Q: What does PET-OMat-S (machine-learned potential) give for ZrGe (zirconium monogermanide) (space group Fm-3m)?
A: The volume is 20.6 Å³ per atom.

Q: What does r2SCAN give for intermetallic ThGa (space group Cmcm)?
A: The volume is 25.7 Å³ per atom.
In the lab, ThGa (Pnma) shows a volume of 25.58 Å³/atom (diffraction).

Q: What does PBEsol give for Pd2Si (space group P63/mmc) (at 3 GPa)?
A: The volume is 13.7 Å³ per atom.
Measurements on Pd2Si (P-62m) at ambient pressure find a volume of 13.94 Å³/atom (diffraction).

Task: estimate the PBE result for Ta3W2C5 (tantalum tungsten carbide) (space group I4/mmm) ((001) biaxial strain, ε = +1.6%).
Answer: volume 11.2 Å³ per atom

Task: estimate the PBEsol result for ScInSe3 (space group I-4m2) (+3% biaxial strain in the (001) plane).
Answer: volume 27.0 Å³ per atom

Q: What does PET-OMAD-S (machine-learned potential) give for Sn2Si5Ge7 (space group Imm2) (Imm2 configuration, 43% heteroatomic pairs)?
A: The volume is 23.1 Å³ per atom.

Q: What does PBEsol give for NbWO5 (niobium tungsten oxide) (space group Amm2)?
A: The volume is 13.5 Å³ per atom.

Task: estimate the MACE-MPA-0 (machine-learned potential) result for LiC (space group Immm) (+1% biaxial strain in the (001) plane).
Answer: volume 11.8 Å³ per atom
When unstrained LiC (Immm) is measured, the volume is 11.99 Å³/atom (diffraction).

Q: What does PBEsol give for cubic double perovskite Ba2CaOsO6 ((111) biaxial strain, ε = -1%) (remark: not the ground state)?
A: The volume is 14.3 Å³ per atom.
Experiment gives unstrained Ba2CaOsO6 (Fm-3m) a volume of 14.60 Å³/atom (diffraction).

Q: What does r2SCAN give for 4H-Cu (space group P63/mmc)?
A: The volume is 11.5 Å³ per atom.
In the lab, Cu (Fm-3m) shows a volume of 11.58 Å³/atom (diffraction).

Q: What does PBE give for SrPbZr2O6 (space group Pmm2) (+1.6% biaxial strain in the (010) plane)?
A: The volume is 15.0 Å³ per atom.

Task: estimate the PBEsol result for La6ZnSnC2 (lanthanum zinc tin carbide) (space group P4/mmm).
Answer: volume 27.0 Å³ per atom

Q: What does LDA give for MgTe (space group F-43m)?
A: The volume is 32.3 Å³ per atom.
In experiments on MgTe (P63mc), the volume is 32.42 Å³/atom (diffraction).

Task: estimate the PBEsol result for MnSi2O5 (space group C2/c) (opposite spins on successive (001) layers).
Answer: volume 9.8 Å³ per atom

Q: What does PBE give for FeNiB2 (iron nickel boride) (space group I-4m2) ((001) biaxial strain, ε = -2.4%)?
A: The volume is 7.8 Å³ per atom.

Task: estimate the PET-MAD-S 1.6 (machine-learned potential) result for zinc-blende aluminium phosphide (under 3 GPa pressure).
Answer: volume 19.8 Å³ per atom